First-principles data

According to PET-OMat-S (machine-learned potential), CoRhNiAl3 [P4mm] has a shear modulus (Hill average) of 81.74 GPa, a Young's modulus (Hill average) of 211.5 GPa, an elastic constant C11 of 235.4 GPa, an elastic constant C12 of 135.2 GPa, an elastic constant C13 of 141.4 GPa and an elastic constant C33 of 232.5 GPa.

According to PET-MAD-S 1.6 (machine-learned potential), wurtzite InP [P63mc] has a shear modulus (Hill average) of 29.77 GPa, a Young's modulus (Hill average) of 77.51 GPa, an elastic constant C11 of 108.0 GPa, an elastic constant C12 of 49.76 GPa, an elastic constant C13 of 35.67 GPa and an elastic constant C33 of 128.8 GPa. Experimentally, InP (F-43m) has a shear modulus of 34 GPa. Experimentally, InP (zincblende, F-43m) has a Young's modulus of 92 GPa (single crystal, 300 K, any direction within (111) plane, derived from measured elastic constants, ultrasound velocity).

At the GFN1-xTB (tight binding) level, gray tin (tin) shows a shear modulus (Hill average) of 17.95 GPa, a Young's modulus (Hill average) of 48.88 GPa, an elastic constant C11 of 74.52 GPa, an elastic constant C12 of 50.83 GPa, an elastic constant C44 of 23.73 GPa and a Poisson's ratio (Hill average) of 0.361. In experiments on Sn (Fd-3m), the C11 is 69 GPa (semiconducting form), the C12 is 29.3 GPa (gray tin) and the C44 is 36.2 GPa (inelastic neutron scattering). In experiments on Sn (I41/amd), the shear modulus is 19 GPa (single crystal), the Young's modulus is 45 GPa (approximate) and the Poisson's ratio is 0.36.

At the MACE-MPA-0 (machine-learned potential) level, Li2NbPO6 [R3] shows a shear modulus (Hill average) of 39.97 GPa, a Young's modulus (Hill average) of 103.6 GPa, an elastic constant C11 of 251.4 GPa, an elastic constant C12 of 118.5 GPa, an elastic constant C13 of 17.45 GPa and an elastic constant C33 of 92.40 GPa.

According to MACE-MPA-0 (machine-learned potential), scandium oxyorthosilicate (Sc2SiO5) [Cmc21] has a shear modulus (Hill average) of 72.17 GPa, a Young's modulus (Hill average) of 189.1 GPa, a Poisson's ratio (Hill average) of 0.310, a longitudinal speed of sound in a polycrystal of 8.638 km/s, a transverse speed of sound in a polycrystal of 4.535 km/s and an elastic Debye temperature of 664.9 K.

According to SevenNet-0 (machine-learned potential), W2MoN3 [Imm2] has a shear modulus (Hill average) of 97.39 GPa, a Young's modulus (Hill average) of 267.7 GPa, a Poisson's ratio (Hill average) of 0.374, a longitudinal speed of sound in a polycrystal of 6.000 km/s, a transverse speed of sound in a polycrystal of 2.689 km/s and an elastic Debye temperature of 413.8 K.

At the EAM (force field) level, Fe2Pt3Pd3 [P-4m2] shows a shear modulus (Hill average) of 71.47 GPa, a Young's modulus (Hill average) of 195.6 GPa, an elastic constant C11 of 307.9 GPa, an elastic constant C12 of 217.3 GPa, an elastic constant C13 of 217.7 GPa and an elastic constant C33 of 304.6 GPa.

According to DFT-LDA, LuBiAl2O6 [P4/mmm] has a shear modulus (Hill average) of 142.9 GPa, a Young's modulus (Hill average) of 353.9 GPa, an elastic constant C11 of 397.9 GPa, an elastic constant C12 of 142.7 GPa and an elastic constant C13 of 137.9 GPa.

According to MACE-MPA-0 (machine-learned potential), WSnS4 [Imma] has a shear modulus (Hill average) of 23.02 GPa and a Young's modulus (Hill average) of 57.03 GPa.

According to PET-MAD-S 1.6 (machine-learned potential), NbW3 [Ama2] has a shear modulus (Hill average) of 105.0 GPa, a Young's modulus (Hill average) of 271.4 GPa, a Poisson's ratio (Hill average) of 0.292, a longitudinal speed of sound in a polycrystal of 4.724 km/s, a transverse speed of sound in a polycrystal of 2.558 km/s and an elastic Debye temperature of 332.7 K.

According to PET-OMAD-S (machine-learned potential), La2Sc2PbSi [I4mm] has a shear modulus (Hill average) of 20.72 GPa, a Young's modulus (Hill average) of 55.59 GPa, an elastic constant C11 of 125.0 GPa, an elastic constant C12 of 4.83 GPa, an elastic constant C13 of 37.71 GPa and an elastic constant C33 of 117.1 GPa.

According to PET-OMat-S (machine-learned potential), Ag5NiSn2 [Pm] has a shear modulus (Hill average) of 19.20 GPa and a Young's modulus (Hill average) of 53.10 GPa.

According to PET-MAD-S 1.6 (machine-learned potential), In2Ga3AlP6 [Cm] has a shear modulus (Hill average) of 41.72 GPa and a Young's modulus (Hill average) of 105.4 GPa.

At the GGA-PBE level, GaYN2 [P3m1] shows a shear modulus (Hill average) of 37.60 GPa, a Young's modulus (Hill average) of 102.0 GPa, an elastic constant C11 of 174.8 GPa, an elastic constant C12 of 82.81 GPa and an elastic constant C13 of 94.74 GPa.

At the PET-OMat-S (machine-learned potential) level, Mn2Ni4InSb [R-3m] shows a shear modulus (Hill average) of 29.25 GPa, a Young's modulus (Hill average) of 81.76 GPa, an elastic constant C11 of 212.5 GPa, an elastic constant C12 of 106.2 GPa, an elastic constant C13 of 80.79 GPa and an elastic constant C33 of 239.0 GPa.

According to MACE-MPA-0 (machine-learned potential), CaF2-type platinum dialuminide has a shear modulus (Hill average) of 36.96 GPa, a Young's modulus (Hill average) of 100.3 GPa, an elastic constant C11 of 152.6 GPa, an elastic constant C12 of 99.71 GPa and an elastic constant C44 of 46.22 GPa.

According to GGA-PBEsol, CdSe [F-43m] (on the lattice of CdS) has a shear modulus (Hill average) of 8.41 GPa, a Young's modulus (Hill average) of 24.49 GPa, an elastic constant C11 of 97.05 GPa, an elastic constant C12 of 89.92 GPa and an elastic constant C44 of 14.77 GPa. In the lab, CdSe (F-43m) shows a Young's modulus of 53 GPa (film, on GaSb (211)B substrate, nanoindentation). In the lab, unstrained CdSe (P63mc) shows a shear modulus of 15.3 GPa.

At the MEAM (force field) level, MnCo4Ni3 [P-4m2] shows a shear modulus (Hill average) of 79.89 GPa, a Young's modulus (Hill average) of 210.3 GPa, an elastic constant C11 of 267.8 GPa, an elastic constant C12 of 154.5 GPa, an elastic constant C13 of 152.5 GPa and an elastic constant C33 of 262.7 GPa.

According to PET-MAD-S 1.6 (machine-learned potential), InGa2Al3Sb6 [P31m] has a shear modulus (Hill average) of 26.93 GPa, a Young's modulus (Hill average) of 68.32 GPa, an elastic constant C11 of 89.47 GPa, an elastic constant C12 of 34.27 GPa, an elastic constant C13 of 23.12 GPa and an elastic constant C33 of 102.1 GPa.

According to GGA-PBE, stishovite (SiO2) [P42/mnm] has a shear modulus (Hill average) of 199.3 GPa, a Young's modulus (Hill average) of 479.2 GPa, an elastic constant C11 of 385.7 GPa, an elastic constant C12 of 161.7 GPa and an elastic constant C13 of 177.9 GPa. Experimentally, it has a shear modulus of 220 GPa (stishovite), a Young's modulus of 536.16 GPa (stishovite, 298 K, isotropic aggregate average from single-crystal elastic constants), a C11 of 453 GPa (stishovite (rutile structure), 298 K), a C12 of 207 GPa (stishovite, Brillouin scattering) and a C13 of 203 GPa (stishovite (rutile structure), 298 K).

According to GGA-PBE, GaAlP2 [P3m1] has a shear modulus (Hill average) of 48.32 GPa, a Young's modulus (Hill average) of 120.5 GPa, an elastic constant C11 of 149.3 GPa, an elastic constant C12 of 49.44 GPa and an elastic constant C13 of 36.70 GPa.

According to GGA-PBEsol, ZrO2 [P42/nmc] (remark: doubtful) has a shear modulus (Hill average) of 76.81 GPa, a Young's modulus (Hill average) of 203.1 GPa, a Poisson's ratio (Hill average) of 0.322, a longitudinal speed of sound in a polycrystal of 6.904 km/s and a transverse speed of sound in a polycrystal of 3.535 km/s. In the lab, ZrO2 (P42/nmc) shows a Young's modulus of 205 GPa (298 K, partially stabilised with 3 mol% Y2O3) and a Poisson's ratio of 0.32 (tetragonal, ceramic). In the lab, ZrO2 (baddeleyite, P21/c) shows a shear modulus of 97 GPa. In the lab, ZrO2 (phase not stated) shows a longitudinal speed of sound of 7020 m/s (ceramic, sample density 5.70 g/cm3) and a transverse speed of sound of 3660 m/s (ceramic, sample density 5.70 g/cm3).

According to GGA-PBEsol, wurtzite magnesium telluride has a shear modulus (Hill average) of 11.13 GPa, a Young's modulus (Hill average) of 30.31 GPa, an elastic constant C11 of 52.57 GPa, an elastic constant C12 of 31.04 GPa and an elastic constant C13 of 26.26 GPa.

According to GGA-PBEsol, B2 TiZn [Pm-3m] (remark: doubtful) has a shear modulus (Hill average) of 56.52 GPa, a Young's modulus (Hill average) of 148.7 GPa, an elastic constant C11 of 161.2 GPa and a Poisson's ratio (Hill average) of 0.315.